Computed values

According to MACE-MPA-0 (machine-learned potential), Lu2NO (R-3m) has a volume of 13 Å³ per atom. At the PBEsol level, Mg5HgSe4Te2 (P3m1) shows a volume of 29 Å³ per atom. At the PBEsol level, Cd3SbBr2Cl (Pm) shows a volume of 37 Å³ per atom. At the LDA level, CsNaS (P4/nmm) shows a volume of 28 Å³ per atom. As measured, CsNaS (P4/nmm) has a volume of 30.43 Å³/atom (diffraction). At the rev-vdW-DF2 level, Sn2S3Te (P3m1) shows a volume of 26 Å³ per atom. At the PET-OMat-S (machine-learned potential) level, LiGa3As2Te2 (P-4m2) shows a volume of 27 Å³ per atom. According to r2SCAN, Fe2Co (Fd-3m) (remark: doubtful) has a volume of 12 Å³ per atom. According to r2SCAN, SbBN2 (P-4m2) has a volume of 10 Å³ per atom. According to HISS+SOC, Au3Cu5 (Cmmm) (-1.2% (001) biaxial strain) has a volume of 14 Å³ per atom. At the optB88-vdW level, HfSeTe (P-3m1) shows a volume of 29 Å³ per atom. At the r2SCAN level, beta-beryllium oxide (+2.4% (001) biaxial strain) shows a volume of 7 Å³ per atom. In the lab, unstrained BeO (P42/mnm) shows a volume of 6.97 Å³/atom (diffraction). At the PET-MAD-S 1.6 (machine-learned potential) level, GaBNP (P3m1) (at 8 GPa) shows a volume of 11 Å³ per atom.